First-principles data

potassium tetrafluoridobromate(III) in I4/mcm, No. 140 was studied in r2SCAN, where its formation energy equals -1.7 eV/atom. As measured, KBrF4 (I4/mcm) has a formation enthalpy of -967.4 kJ/mol (quoted from Shagalov's 2010 dissertation).
Within r2SCAN, the Mg-Pt-Cu compound Mg₂PtCu₃ in R3̄m, No. 166 is found to have a permittivity at 633 nm (ε1) of -14 and a permittivity at 633 nm (ε2) of 12.
Within r2SCAN, thallous formate in Pnna, No. 52 is found to have a gap slope with pressure of -155 meV/GPa, a theoretical gap slope with log volume of 1.90 eV, a theoretical least direct gap slope with log volume of 1.90 eV and a hydrostatic bulk modulus of 12.3 GPa.
Within r2SCAN+U, the chromium oxide Cr₅O₁₂ in Pbcn, No. 60 is found to have a bulk modulus of 68 GPa.
Within r2SCAN, the Ba-Pd-Ga compound BaPdGa₆ in P4/mmm, No. 123 is found to have a theoretical band gap of 0.0 eV.
Within r2SCAN, the platinum gold germanide Pt₂AuGe₄ in R3̄m, No. 166 is found to have an electrons per atom (filled shells, Pt 5d) of 8.9, a band centre from the Fermi level (filled shells, Pt 5d) of -4.38 eV, an electrons per atom (filled shells, Au 5d) of 9.6, a band centre from the Fermi level (filled shells, Au 5d) of -4.95 eV, an electrons per atom (filled shells, Ge 4s) of 1.6 and a band centre from the Fermi level (filled shells, Ge 4s) of -8.65 eV.
Within r2SCAN, the Y-Rh-In compound Y₅Rh₂In in I4/mcm, No. 140 is found to have an electrons per atom (filled shells, In 5p) of 2.7 and a band centre from the Fermi level (filled shells, In 5p) of -1.63 eV.
Within r2SCAN+rVV10, C₆H₇AgN₂O₂S in P2₁/c, No. 14 is found to have an electrons per atom (filled shells, Ag 4d) of 9.8, a band centre from the valence band top (filled shells, Ag 4d) of -2.41 eV, an electrons per atom (filled shells, C 2p) of 2.9, a band centre from the valence band top (filled shells, C 2p) of -5.46 eV, an electrons per atom (filled shells, O 2p) of 4.8 and a band centre from the valence band top (filled shells, O 2p) of -3.73 eV.
Within r2SCAN+U, Ca1 Mn3 O15 Si5 Zn1 in P1̄, No. 2 is found to have a largest spin moment within a sphere of 4.25 μB.
Within r2SCAN, the Zr-Co-In compound Zr₂Co₂In in P4/mbm, No. 127 is found to have a quadrupole coupling size (Co) of 43.6 MHz, a highest NQR line (Co) of 9.33 MHz, a field gradient Vzz (In) of 11.2 ×10²¹ V/m², a field gradient's asymmetry (In) of 0.00, a quadrupole coupling size (In) of 210 MHz and a highest NQR line (In) of 34.9 MHz.
Within r2SCAN+U shifted to the HSE06 gap, the lithium chromium vanadium oxide LiCrVO₄ in Imma, No. 74 is found to have a theoretical onset above band gap of 0.32 eV, an onset of direct absorption at 10 per μm of 3.57 eV, a direct absorption at 589 nm of 0.00 per μm and an efficiency of an ideal solar cell 0.5 μm thick by direct absorption of 5.5 %.
Within r2SCAN, the Ni-Cu-Ga compound NiCu₄Ga in C2/m, No. 12 is found to have an electrons per atom (filled shells, Ni 3d) of 9.0, a band centre from the Fermi level (filled shells, Ni 3d) of -1.62 eV, an electrons per atom (filled shells, Cu 3d) of 9.7, a band centre from the Fermi level (filled shells, Cu 3d) of -3.31 eV, an electrons per atom (filled shells, Ga 4s) of 1.3 and a band centre from the Fermi level (filled shells, Ga 4s) of -7.40 eV.
the strontium lanthanum manganese oxide SrLa₂Mn₂O₇ in I4/mmm, No. 139 was studied in r2SCAN+U, where its elastic constant (C11) equals 257 GPa, its elastic constant (C12) equals 96.3 GPa, its elastic constant (C13) equals 121 GPa, its elastic constant (C33) equals 229 GPa, its elastic constant (C44) equals 82.4 GPa and its elastic constant (C66) equals 79.9 GPa.
Within r2SCAN+rVV10, Y2SnI2 in R-3m is found to have a states at Fermi level with spin-orbit coupling of 0.03 per eV per atom.
the La-Y-Ag-Sn compound LaYAg₂Sn₂ in P3m1, No. 156 was studied in r2SCAN, where its colour CIELAB (L*) equals 78, its colour CIELAB (a*) equals 1, its colour CIELAB (b*) equals 4 and its colour CIELAB (C*) equals 4.
Within r2SCAN+rVV10, C₁₉H₁₁N₃ in P1̄, No. 2 is found to have an electrons per atom (filled shells, C 2p) of 2.7, a band centre from the valence band top (filled shells, C 2p) of -5.33 eV, an electrons per atom (filled shells, H 1s) of 0.7, a band centre from the valence band top (filled shells, H 1s) of -6.19 eV, an electrons per atom (filled shells, N 2p) of 3.5 and a band centre from the valence band top (filled shells, N 2p) of -4.15 eV.
NbMnSi in P-62m was studied in r2SCAN, where its reflectance (450 nm) equals 49 %, its reflectance (550 nm) equals 51 %, its reflectance (633 nm) equals 53 % and its reflectance (650 nm) equals 53 %.
the thallium actinium iodide TlAcI in R3̄m, No. 166 was studied in HSE06, where its theoretical least direct gap equals 0.78 eV, its theoretical band gap with spin-orbit coupling equals 0.47 eV and its theoretical least direct gap with spin-orbit coupling equals 0.58 eV.
Within r2SCAN shifted to the HSE06 gap, the barium palladium titanium oxide Ba₄PdTi₂O₁₀ in Cmce, No. 64 is found to have a refractive index at 589 nm (along a) of 2.15, a refractive index at 589 nm (along b) of 2.26 and a refractive index at 589 nm (along c) of 2.22.
Ge3 N2 Th4 in C2/m, No. 12 was studied in r2SCAN, where its mean Bader charge (Th) equals 1.99 e, its mean Bader charge (Ge) equals -1.50 e and its mean Bader charge (N) equals -1.72 e.
Within r2SCAN+rVV10, potassium dioxodithiomolybdate in C2/c, No. 15 is found to have an elastic constant (C44) of 11.9 GPa, an elastic constant (C55) of 5.7 GPa, an elastic constant (C66) of 9.1 GPa, an elastic constant (C15) of 5.5 GPa, an elastic constant (C25) of 0.9 GPa and an elastic constant (C35) of 0.5 GPa.
the rubidium copper niobium chloride RbCuNb₃Cl₉ in P1̄, No. 2 was studied in r2SCAN, where its mean Bader charge (Rb) equals 0.89 e, its mean Bader charge (Cu) equals 0.68 e, its mean Bader charge (Nb) equals 1.38 e and its mean Bader charge (Cl) equals -0.64 e.
Within r2SCAN, Fe2Ni3Ir2 in C2/m is found to have a log moment slope with log volume of 0.77 and a hydrostatic bulk modulus of 234 GPa.
Within r2SCAN+rVV10, the hafnium selenide Hf₃Se₂ in I4/mmm, No. 139 is found to have a field gradient Vzz (Se) of 6.02 ×10²¹ V/m² and a field gradient's asymmetry (Se) of 0.00.